Computed values

CuCd₂ (space group Fddd, no. 70) | r²SCAN | enthalpy of formation: 0.01 eV atom⁻¹
HfPtSi (space group Pnma, no. 62) | r²SCAN | enthalpy of formation: -1.17 eV atom⁻¹
Ga₃O₃N (space group R-3m, no. 166), (11-20) surface plane | r²SCAN | surface formation energy: 1.77 J/m²
L12 PdCu₃ | r²SCAN | enthalpy of formation: -0.10 eV atom⁻¹
Ni4Sn (space group Imma) | r²SCAN | cell volume per atom: 12.3 Å³ per atom
BaSrZr₂O₆ (space group I4mm, no. 107) | HSE | enthalpy of formation: -3.39 eV atom⁻¹
FeSi₄P₄ (space group P1, no. 1), temperature: 900, carriers: holes, doping: 19 | r²SCAN's bands with HSE06's correction to the gap (with spin-orbit coupling) | calculated fundamental gap including spin–orbit effects: 1.85 eV [experimental value: FeSi4P4 (P1): band gap = 1.18 eV (powder, diffuse reflectance)]
Cu₂BeGeSe₄ (space group I-4, no. 82) | r²SCAN, of the electrons alone, at long wavelengths | n_max − n_min: 0.026 | refractive index: 3.225
nickel sulphate (NiSO₄) (space group Cmcm, no. 63) | r²SCAN+U | net spin moment: 0.00 μ_B/atom
orthorhombic lanthanum yttrium oxide | DD-r²SCANH with spin-orbit coupling | calculated energy band gap: 7.32 eV
wurtzite indium(III) arsenide (space group P6₃mc, no. 186) | HSE06+D3 | enthalpy of formation: -0.28 eV atom⁻¹ [experimental value: InAs (F-43m): formation enthalpy = -58.601 kJ/mol, or -0.30368 eV/atom (298 K)]
Bi₂MgSnO₆ (space group P2₁/c, no. 14) | r²SCAN+rVV10 | cell volume per atom: 12.6 Å³ per atom
Fe₄RhGe (space group P4/mmm, no. 123) | r²SCAN | D_calc: 8.91 g/cc | energy relative to competing phases: 127 meV atom⁻¹ | E_coh per atom: 4.73 eV atom⁻¹ | density of states at the Fermi energy: 0.38 per eV per atom
Mg₃WO₆ (space group R-3, no. 148), temperature: 300 | Boltzmann equation in r²SCAN+U | κl,avg at T = 300 K from r²SCAN+U: 3.71 W/m·K | κ_lat along the lowest-conductivity axis (T = 300 K, BTE, r²SCAN+U): 3.43 W/m·K | r2SCAN+U Boltzmann-transport phonon thermal conductivity anisotropy factor (highest/lowest direction) at T = 300 K: 1.12 | mean fractional linewidth ⟨Γ/ω⟩ at T = 300 K from the r2SCAN+U phonon Boltzmann equation: 3.73 % | off-diagonal share of the phonon thermal conductivity at 300 K in an r2SCAN+U BTE calculation: 21.36 %
Hf₂Sn (space group Pnma, no. 62) | r²SCAN | enthalpy of formation: -0.36 eV atom⁻¹
In₃Te₂ (space group R-3m, no. 166) | r²SCAN+rVV10 | Drude plasma frequency for E ∥ a: 4.90 eV | plasma frequency for light polarized along b: 4.90 eV | plasma frequency along the c axis: 3.53 eV | intraband plasma frequency maximised over crystal directions: 4.90 eV